Ni1 Sn1 Zr4 in #97 | MACE-MPA-0 (machine-learned potential) | cell volume per atom 20.9 A^3/atom
Ge1 Rh2 Zn1 in #123 | SCAN | cell volume per atom 13.4 A^3/atom
half-Heusler ZrIrAs in F-43m | SCAN+rVV10 | cell volume per atom 18.7 A^3/atom
Bi1 La1 Li2 S1 Se3 in #6 | DFT (LDA) | cell volume per atom 22.8 A^3/atom
Rb4SeTe in R-3m, -3.6% biaxial strain in the (11-20) plane | r2SCAN+D4 | cell volume per atom 45.4 A^3/atom
Ba1 Lu3 in #123 | PET-MAD-S 1.6 (machine-learned potential) | cell volume per atom 33.5 A^3/atom
Be3 Hg1 S2 Se2 in #42 | r2SCAN+D3(BJ) | cell volume per atom 18.0 A^3/atom
Ba1 Ge1 O3 in #148, (11-20) in-plane biaxial strain of -0.5% | PET-MAD-S 1.6 (machine-learned potential) | cell volume per atom 14.0 A^3/atom
Bi2 O2 Se1 in #139 | DFT-PBEsol | cell volume per atom 18.2 A^3/atom [experiment: volume 18.49 Å³/atom (diffraction)]
Cd6S5Se in P31m | SevenNet-0 (machine-learned potential) | cell volume per atom 26.8 A^3/atom
ordered Sc2Se2.5S0.5 in #43 | DFT-r2SCAN | cell volume per atom 23.7 A^3/atom
Al5 In1 Pt1 in #123 | DFT-r2SCAN | cell volume per atom 18.0 A^3/atom
As1 Bi1 K2 Li4 in #25 | PET-MAD-S 1.6 (machine-learned potential) | cell volume per atom 25.8 A^3/atom
cubic BaFeO3 in Pm-3m, +2.4% biaxial strain in the (111) plane | DFT (LDA) | cell volume per atom 11.8 A^3/atom [experiment: unstrained BaFeO3 (R3m): volume 13.08 Å³/atom (293 K, diffraction)]
Al2 As3 Ga1 in #156, (10-10) in-plane biaxial strain of -1% | DFT-PBEsol | cell volume per atom 22.5 A^3/atom
ordered Zr0.5Ti0.5Ta2Mo3 in #12, under 7.5 GPa | DFT-PBEsol | cell volume per atom 15.9 A^3/atom
Sb1 Zr2 in #129 | DFT-HSE06 | cell volume per atom 22.3 A^3/atom
Au1 Ni1 Y1 Zn1 in #160, (0001) in-plane biaxial strain of +1.5% | r2SCAN+SOC | cell volume per atom 18.5 A^3/atom
Bi1 Si1 Te3 in #162 | r2SCAN+D3(BJ) | cell volume per atom 33.7 A^3/atom
antiperovskite Mg3NAs in #221 | DFT-PBEsol | cell volume per atom 14.9 A^3/atom
ordered In0.5Ga0.25Al0.25N in #82 | PET-OMat-S (machine-learned potential) | cell volume per atom 13.4 A^3/atom
Mg1 P2 Si1 in #8 | PET-MAD-S 1.6 (machine-learned potential) | cell volume per atom 21.1 A^3/atom [experiment: Mg1 P2 Si1 (I-42d): volume 20.65 Å³/atom (diffraction)]
Lu2 Se3 in #11 | r2SCAN+SOC | cell volume per atom 24.9 A^3/atom
PbSn3Te2Se2 in Cmmm | DFT-r2SCAN | cell volume per atom 30.5 A^3/atom
Ag1 Ti3 in #123 | DFT-PBEsol | cell volume per atom 16.5 A^3/atom [experiment: volume 17.31 Å³/atom (diffraction)]
Hg2 Rh3 Sb1 in #164 | r2SCAN+D3(BJ)-ATM+SOC | cell volume per atom 16.7 A^3/atom
ordered RbNaSe0.5Te0.5 in #99 | PBEsol+SOC | cell volume per atom 33.4 A^3/atom
N1 Ni1 Sr2 Zn1 in #123 | DFT-HSE06 | cell volume per atom 21.2 A^3/atom
Br1 Cl1 Cs2 F4 in #10 | r2SCAN+D3(BJ)-ATM | cell volume per atom 26.5 A^3/atom
ZrNiCuAl in F-43m, -0.75% biaxial strain in the (001) plane | TPSS | cell volume per atom 14.4 A^3/atom
3R-WS2 in R3m | HSE06+D3 | cell volume per atom 18.0 A^3/atom [experiment: volume 17.74 Å³/atom (diffraction)]
Ba2ScBiO6 in R-3, +1% biaxial strain in the (0001) plane | mBEEF | cell volume per atom 15.2 A^3/atom